| formula | space group | case | method | result | experiment |
|---|---|---|---|---|---|
| Ir3RuO8 | R-3 | - | DFT-PBEsol | mean density of states in a window of roughly ±0.4 eV centred on EF 0.604 states/eV per atom | - |
| Sc3VN4 | P2/c | - | DFT-PBEsol | cell volume per atom 10.4 Å³/atom | - |
| LaCo2Zn2 | I4/mmm | - | DFT (LDA) | mean density of states in a window of roughly ±0.2 eV centred on EF 0.721 states/eV per atom | - |
| ZnHgGe2P3As | P1 | - | DFT-PBEsol | theoretical smallest direct gap 0.490 eV | - |
| CoAu5 | Cmmm | on the lattice of CoPt5 | WC | total magnetic moment per atom 0.25 μ_B/atom | - |
| Ca4NiAg3 | Pmm2 | - | PET-OMat-S (machine-learned potential) | incompressibility 37 GPa | - |
| Mn2CoGe | P4/mmm | - | PBEsol+SOC | total magnetic moment per atom 1.29 μ_B/atom | Mn2CoGe (F-43m): saturation moment per atom 0.7475 μB (polycrystal, 5 K, SQUID) |
| Na4Y2ScInSe8 | C2/m | - | DFT-PBEsol | hole effective mass (harmonic mean over directions) 0.317 m₀ | - |
| Zr3MoSe6 | R-3 | - | DFT-PBEsol | total magnetic moment per atom 0.10 μ_B/atom | - |
| C4H8I4Sn | P-42_1c | - | DFT (LDA) | cell volume per atom 16.8 Å³/atom | volume 19.25 Å³/atom (298 K, diffraction) |
| MgBi2O4 | C2/m | at 6 GPa | LAK | hole effective mass (harmonic mean over directions) 0.886 m₀ | - |
| Mo4N3 | I4/mmm | - | DFT (r2SCAN) | D_calc 9.185 g/cc; average nearest-neighbor distance 2.124 Å; cell length a 4.269 Å; c lattice constant 8.449 Å; Mo-site bond distance averaged over the first neighbor shell 2.149 Å | - |